{"compound": "PbSiC2", "space_group": "R3m", "system": "Pb-site In (In_Pb), under -1% of biaxial strain in the (0001) plane (on the ordered crystal's own axes), 1 in 7", "method": "PBE", "cell parameter a [Å]": 3.384, "c [Å]": 17.08, "⟨d⟩ from the doped site to its 4 NNs [Å]": 2.187, "relative change in mean atomic volume [%]": 0.083}
{"compound": "Al5PAs3Sb", "space_group": "P1", "system": "neutral Al interstitial, 30-atom cell", "method": "r2SCAN", "max. displacement of host atoms [Å]": 0.206}
{"compound": "AlGaO3", "space_group": "R-3", "method": "PBE", "computed smallest valence-to-conduction band gap at the same k-point [eV]": 3.993, "expt.": "AlGaO3 (alloy, R-3c): band gap 6.45 eV (film, XPS energy-loss onset)"}
{"compound": "PbMg", "space_group": "P4/mmm", "method": "PBEsol", "D(E) averaged from about 0.2 eV below to about 0.2 eV above E_F [states/eV per atom]": 0.450, "Fermi-surface average of v_F [10⁵ m/s]": 11.94}
{"compound": "β-Si3N4 (0001) surface", "space_group": "P63/m", "system": "5.8 Å film", "method": "PBE+D3(BJ)", "electron affinity χ [eV]": 3.8, "expt.": "Si3N4 (amorphous): electron affinity 2.1 eV"}
{"compound": "beta-Ga2O3", "space_group": "C2/m", "method": "PBE0@PBE", "computed smallest valence-to-conduction band gap at the same k-point [eV]": 4.441, "expt.": "smallest direct gap 4.9 eV (β, ARPES)"}
{"compound": "ordered Mg0.5Zn0.5O (11-20) surface", "space_group": "R3m", "system": "9.7 Å film", "method": "PBE+D3(BJ)", "electron affinity χ [eV]": 3.7}
{"compound": "MgZnSe2", "space_group": "P3m1", "system": "(11-20) surface, 4.1 Å film", "method": "PBE", "electron affinity χ [eV]": 3.3}
{"compound": "ilmenite-type LiAsO3", "method": "SCAN", "computed band gap E_g [eV]": 4.4}
{"compound": "α-GaN (10-10) surface", "system": "5.5 Å film", "method": "PBE0@PBE", "electron affinity χ [eV]": 3.1, "expt.": "electron affinity 4.06 eV ((10-10) face, scanning tunnelling spectroscopy in vacuum)"}
{"compound": "In2Cu3Ag3", "space_group": "Pmm2", "method": "PET-OMat-S (machine-learned potential)", "remark": "doubtful: it relaxed to a cell whose proportions differ from the given one's by over 8%", "formation energy from the elements [eV per atom]": 0.2}
{"compound": "TiSeTe", "space_group": "P-6m2", "system": "Te-site Sb (Sb_Te), 1 in 8", "method": "r2SCAN", "D(E) averaged from about 0.4 eV below to about 0.4 eV above E_F [states/eV per atom]": 0.610}
{"compound": "NiPdGe2 (010) surface", "space_group": "P21/m", "system": "3.6 Å film", "method": "PBE", "vacuum work function [eV]": 4.6}
{"compound": "GaInAlPSb2 (110) surface", "space_group": "C2221", "system": "17.2 Å film", "method": "r2SCAN+rVV10", "electron affinity χ [eV]": 3.7}
{"compound": "Ca2Sr2Sb2O", "space_group": "Imm2", "system": "neutral O vacancy (V_O), 35-atom cell, from the pure elements", "method": "PBE", "remark": "doubtful: it includes the strain energy of another functional's geometry", "defect formation enthalpy ΔH_f [eV]": 6.4}
{"compound": "WSiC2 (11-20) surface", "space_group": "R3m", "system": "6.2 Å film", "method": "PBEsol", "remark": "doubtful: it includes the strain energy of another functional's geometry", "γ_surf [J m-2]": 2.2}
{"compound": "Zn2SnGeN4", "space_group": "Pc", "system": "Sb substituting for Ge, 1 in 4", "method": "PBE", "cell parameter a [Å]": 5.453, "lattice parameter b [Å]": 5.772, "c [Å]": 8.627, "⟨d⟩ from the doped site to its 4 NNs [Å]": 2.037, "relative change in mean atomic volume [%]": 2.925}
{"compound": "PbSnO2Cl2", "space_group": "Pc", "system": "sheet, 1 layer", "method": "rev-vdW-DF2", "electron affinity χ [eV]": 5.0}
{"compound": "ZrSeTe", "space_group": "P3m1", "system": "2D sheet, 2 layers", "method": "vdW-DF-C09", "computed band gap E_g [eV]": 0.0}
{"compound": "AlIn2Cu3O6", "space_group": "C2/m", "method": "PBEsol", "remark": "doubtful", "orientationally averaged effective hole mass (harmonic average) [mₑ]": 3.545}
{"compound": "ordered In0.6Ga0.2Al0.2P0.8As0.2", "space_group": "Cm", "method": "PBEsol", "computed band gap E_g [eV]": 0.8}
{"compound": "GaAgSbCl (11-20) surface", "space_group": "R3m", "system": "8.7 Å film", "method": "PBE+rVV10L", "E_vac − E_VBM [eV]": 5.2}
{"compound": "ordered SnS0.75SeTe0.25", "space_group": "P3m1", "system": "S-site As (As_S) (site 2 of 3), 16.7% As", "method": "r2SCAN+rVV10", "D(E) averaged from about 0.4 eV below to about 0.4 eV above E_F [states/eV per atom]": 0.214}
{"compound": "ZnCdGeS4", "space_group": "Imma", "method": "PBE", "cell volume per atom [Å³/atom]": 21}
{"compound": "IrPtGeSi", "space_group": "Pmn21", "method": "PBEsol", "computed band gap E_g [eV]": 0.0}
{"compound": "zinc-blende GaSb", "space_group": "F-43m", "method": "LDA", "remark": "doubtful: it includes the strain energy of another functional's geometry", "formation energy from the elements [eV per atom]": -0.1, "expt.": "formation enthalpy -41.8 kJ/mol, or -0.217 eV/atom (298 K)"}
{"compound": "HfSiO4", "space_group": "F-43m", "system": "(110) surface, 11.6 Å film", "method": "PBE", "computed smallest valence-to-conduction band gap at the same k-point [eV]": 0.835}
{"compound": "TlErSeTe", "space_group": "R3m", "method": "PBE", "cell volume per atom [Å³/atom]": 32}
{"compound": "RhIr (110) surface", "space_group": "Pmmm", "system": "4.4 Å film", "method": "PET-OMAD-S (machine-learned potential)", "γ_surf [J m-2]": 2.3}
{"compound": "PtSnS4", "space_group": "P2/m", "system": "2D sheet, 1 layer", "method": "LDA", "formation energy from the elements [eV per atom]": -0.5}
{"compound": "GaAlIn4P2As4", "space_group": "P1", "method": "SevenNet-l3i5 (machine-learned potential)", "bulk modulus K [GPa]": 56}
{"compound": "InNa5Se2S2", "space_group": "P21", "method": "MACE-MPA-0 (machine-learned potential)", "transverse elastic wave velocity in the polycrystal [km s⁻¹]": 1.790, "θ_D from elastic constants [K]": 201.9}